Calculations on Mg6 Si1 Zn1 in #200 with GGA-PBEsol yield a volume of 20 A^3/atom.

With r²SCAN, we obtain for Ag1 Mg1 Ni1 Sc1 in #216 a volume of 17 A^3/atom.

Calculations on Ir1 Nb1 Ta1 V1 in #216 with r²SCAN yield a volume of 16 A^3/atom.

With r²SCAN, we obtain for Ag1 Sc1 Te2 in #160 a volume of 29 A^3/atom.

Calculations on Ca2 O10 Si1 Sn1 Ti2 in #5 (+1.5% (010) biaxial strain) with GGA-PBEsol yield a volume of 13 A^3/atom.

Calculations on Ca2 Cu1 Pt3 in #166 with GGA-PBEsol yield a volume of 18 A^3/atom.

With GGA-PBEsol, we obtain for La3 P3 Se1 Sr3 Te2 in #8 a volume of 30 A^3/atom.

Calculations on SnTe3 in P4/mmm with MS-PBEl yield a volume of 32 A^3/atom.

With vdW-DF3-opt1, we obtain for Ag1 Cu3 In1 in #8 (10 GPa) a volume of 13 A^3/atom.

With DFT-LDA, we obtain for Al1 C1 Sc3 in #194 a volume of 17 A^3/atom.

With SevenNet-0 (machine-learned potential), we obtain for Be1 Ge1 N2 in #122 a volume of 9 A^3/atom.

Calculations on Ba1 Sr2 Te3 in #164 with r²SCAN yield a volume of 40 A^3/atom.

With GGA-PBEsol, we obtain for zircon-type lutetium orthovanadate in #141 (+1.2% axial strain in the [001] direction) a volume of 13 A^3/atom. Measurements on unstrained LuVO4 (I41/amd) find a volume of 12.80 Å³/atom (298 K, diffraction).

Calculations on Ag4 Ga1 In1 Zn2 in #65 (-0.75% axial strain in the [001] direction) with r²SCAN yield a volume of 17 A^3/atom.

With GGA-PBEsol, we obtain for Cd5 Se3 Te2 in #44 (remark: doubtful: two programs disagree under PBEsol) a volume of 30 A^3/atom.

Calculations on Al3 Co1 Ta2 in #166 (10 GPa) with EAM (force field) (remark: doubtful: it relaxed to a cell whose proportions differ from the given one's by over 8%) yield a volume of 15 A^3/atom.

With GGA-PBEsol, we obtain for Ge5 Si1 in #115 a volume of 22 A^3/atom.

With SevenNet-0 (machine-learned potential), we obtain for Ca2 S4 Sn1 in #55 a volume of 23 A^3/atom.

With GGA-PBEsol, we obtain for Ca1 K2 S4 Zr1 in #10 a volume of 24 A^3/atom.

With HISS, we obtain for As5 B1 Ga2 In2 in #119 (+3% axial strain in the [110] direction) a volume of 23 A^3/atom.

With GGA-PBEsol, we obtain for C1 Nb2 Si1 in #194 a volume of 14 A^3/atom.

With GGA-PBEsol, we obtain for Au1 Mg1 Ta2 in #123 a volume of 18 A^3/atom.

With GGA-PBEsol, we obtain for Mg1 O5 Zn4 in #139 a volume of 10 A^3/atom.

Calculations on GaOF in R3m (at 6 GPa) with r2SCAN+D3(BJ) yield a volume of 10 A^3/atom.